DFT results

crystal & space group & system & theory & remark & result & measured \\
\hline
Ra2SiO4 & C2/m, monoclinic & - & Boltzmann equation in the hybrid HSE06 & - & share of the lattice thermal conductivity that is tunnelling between modes at 300 K by the Boltzmann equation in HSE06 15.70 %; ratio of the best direction's lattice thermal conductivity to the worst's at 300 K by the Boltzmann equation in HSE06 1.51; lattice thermal conductivity in its worst direction at 300 K by the Boltzmann equation in HSE06 1.04 W/(m K); mean width of the phonons, as a share of their frequency, at 300 K by the Boltzmann equation in HSE06 3.57 %; mean lattice thermal conductivity in HSE06 at 300 K 1.32 W/(m K) & - \\
Ag2Ni3Mn3FePt(AsO4)2(PO4)4 & P2 & - & r2SCAN+U & the magnetic order is undecided & largest atomic moment 4.28 μB; magnetisation 0.00 T; lead of parallel spins over the best other order -5 meV per magnetic atom & - \\
CdZnGeSe4 & I-4, tetragonal & - & r2SCAN & - & bulk modulus 35 GPa & - \\
AgCd2AlS4 & I-42m & (001) surface & r2SCAN & - & surface energy 0.58 J/m2 & - \\
La6Ir2O & P2_1/c, monoclinic & - & r2SCAN & - & net moment 0.00 μB/atom & - \\
rutile germanium dioxide & P4_2/mnm, tetragonal & temperature: 300, grain: 20 & Boltzmann equation in PET-MAD, on a structure that the potential relaxed and DFT didn't & - & mean lattice thermal conductivity at 300 K by the Boltzmann equation in a learned potential 44.53 W/(m K); lattice thermal conductivity in its best direction at 300 K by the Boltzmann equation in a learned potential 58.71 W/(m K); lattice thermal conductivity in its worst direction at 300 K by the Boltzmann equation in a learned potential 37.44 W/(m K); ratio of the best direction's lattice thermal conductivity to the worst's at 300 K by the Boltzmann equation in a learned potential 1.57; mean lattice thermal conductivity with one isotope of each element at 300 K by the Boltzmann equation in a learned potential 47.00 W/(m K); mean width of the phonons, as a share of their frequency, at 300 K by the Boltzmann equation in a learned potential 0.86 % & GeO2 (P42/mnm): thermal conductivity = 52.9 W/(m K) (film, 1100 nm, along c, 300 K, time-domain thermoreflectance) \\
SrAcGaTiO6 & P21/m & - & PBE0 & without LO-TO splitting & top optical phonon 806 cm-1 & - \\
NiP & Fm-3m & (310) surface, no spin & r2SCAN & - & work function 5.13 eV & - \\